Calculated properties

Crystal & Symmetry & Functional & Formation energy [eV per atom] & experiment \\
\hline
Fe$_3$B$_2$ & P4/mbm, #127 & r2SCAN & -0.25 & - \\
tetragonal SrWO$_4$ & - & r2SCAN & -2.89 & formation enthalpy = -1639 kJ/mol (298 K, Barin's thermochemical tables) \\